Calculated properties

A neutral Zn-site vacancy (site 3 of 3) in trigonal zinc indium sulfide (Zn<sub>3</sub>In<sub>2</sub>S<sub>6</sub>) (P3m1, trigonal) (pure-element reservoirs, 33-atom supercell) was studied in DFT (LDA) (remark: doubtful: it includes the strain energy of another functional's geometry), where its formation energy E<sub>f</sub> equals 2.32 eV.

Within WC, Cu substituting for Ni in NiB (Cmcm) (25% Cu) is found to have a density of states within about 0.4 eV of the Fermi energy of 0.388 states/eV per atom.

Within DFT (PBEsol), the (11-20) surface of rhombohedral scandium oxide (Sc<sub>2</sub>O<sub>3</sub>) (R-3, rhombohedral) (10.7 Å thick) is found to have a surface energy σ of 1.41 J/m2.

Measurements on LiZnAs (F-43m) find a band gap of 1.51 eV. Within hybrid DFT (HSE06), half-Heusler LiZnAs is found to have a calculated energy gap of 1.41 eV.

A neutral Sn-site vacancy (next to 1 Ge and 3 Sn) in trigonal ordered Sn<sub>0.5</sub>Ge<sub>0.25</sub>Si<sub>0.25</sub> (P3m1, trigonal) (pure-element reservoirs, 32-atom supercell) was studied in DFT (PBEsol), where its formation energy E<sub>f</sub> equals 0.64 eV.

Within PET-OMat-S (machine-learned potential), a Hf substitutional on Ti in orthorhombic ordered Zr<sub>0.5</sub>Ti<sub>0.5</sub>H (Pmmm, orthorhombic) (1/8 substitution) is found to have a ΔE<sub>sub</sub> of -0.08 eV.

The (0 0 1) surface of orthorhombic niobium palladium silicide (NbPdSi) (Pnma, orthorhombic) (11.1 Å thick) was studied in DFT (PBEsol), where its average nearest-neighbor distance equals 2.501 Å, its film thickness t from the outermost nuclear positions equals 9.579 Å and its shortest interatomic distance d<sub>min</sub> equals 2.405 Å.

When InTe (P63/mmc) is measured, the band gap is 1.8 eV (film, 2 layers, scanning tunnelling spectroscopy). A free-standing 2D crystal of rhombohedral indium telluride (InTe) (R3m, rhombohedral) (2L) was studied in HSE06@PBE, where its calculated minimum direct energy gap equals 1.550 eV.

As measured, GaAs (F-43m) has an ionisation energy of 5.5 eV (photoemission threshold). a (11-20)-oriented wurtzite GaAs surface (4.0 Å thick) was studied in vdW-DF-C09, where its ionization potential equals 5.44 eV.

Within PBE+D3(BJ), a (1 1 0)-oriented thortveitite-type Mg<sub>2</sub>As<sub>2</sub>O<sub>7</sub> surface (5.2 Å thick) is found to have a calculated energy gap of 2.97 eV.

An O substitutional on C (next to 3 Nb and 2 Ta) in hexagonal ordered Ta<sub>0.5</sub>Nb<sub>0.5</sub>C (P-6m2, hexagonal) (O doping level: 12.5%) was studied in DFT (PBE), where its lattice constant a equals 3.698 Å, its lattice parameter c equals 4.442 Å, its average distance from the impurity site to the 5 nearest atoms equals 2.219 Å and its per-atom volume change ΔV/V<sub>0</sub> equals -0.131 %.

a (1 1 0)-oriented thortveitite-type In<sub>2</sub>Si<sub>2</sub>O<sub>7</sub> surface (15.7 Å thick) was studied in DFT (PBE), where its average nearest-neighbor distance equals 1.733 Å, its film thickness t from the outermost nuclear positions equals 14.84 Å and its shortest interatomic distance d<sub>min</sub> equals 1.624 Å.